DFT results

Task: estimate the r²SCAN result for LaScO<sub>2</sub>Se (space group Cmcm, No. 63).
Answer: volume 18.1 Å³/atom

Task: estimate the MACE-MPA-0 (machine-learned potential) result for Co<sub>7</sub>Ag (space group Fmm2, No. 42).
Answer: volume 11.8 Å³/atom

Experimentally, La3Ni2O6 (I4/mmm) has a volume of 13.83 Å³/atom (298 K, diffraction).
Q: What does PET-MAD-S 1.6 (machine-learned potential) give for La326 (La<sub>3</sub>Ni<sub>2</sub>O<sub>6</sub>) (space group I4/mmm, No. 139)?
A: The volume is 13.6 Å³/atom.

Task: estimate the PET-OMat-S (machine-learned potential) result for MgCu2SiS2TeSe (space group P1).
Answer: volume 21.9 Å³/atom

Task: estimate the DFT-LDA result for ZnPd<sub>2</sub>In (space group Fm-3m, No. 225).
Answer: volume 15.0 Å³/atom

Task: estimate the r2SCAN+SOC result for HfPtGe (space group Pnma, No. 62).
Answer: volume 16.7 Å³/atom

Q: What does r2SCAN+SOC give for LaFeSi (space group P4/nmm, No. 129) (-3% (100) biaxial strain)?
A: The volume is 19.2 Å³/atom.

Task: estimate the PET-OMAD-S (machine-learned potential) result for Mg<sub>2</sub>Be<sub>3</sub>S<sub>4</sub>Se (space group Imm2, No. 44).
Answer: volume 17.8 Å³/atom

Q: What does GGA-PBEsol give for molybdenum triselenide (MoSe<sub>3</sub>) (space group Imma, No. 74)?
A: The volume is 22.1 Å³/atom.

Experiment gives Ni (Fm-3m) a volume of 10.94 Å³/atom (293 K, diffraction).
Task: estimate the WC result for Ni (space group Fm-3m).
Answer: volume 10.5 Å³/atom

Task: estimate the r²SCAN result for LaIrAs (space group I41md).
Answer: volume 22.2 Å³/atom

Q: What does SevenNet-0+D3(BJ) (machine-learned potential) give for Sr<sub>2</sub>NbN<sub>3</sub> (space group C2/c, No. 15) (-1% (001) biaxial strain)?
A: The volume is 17.2 Å³/atom.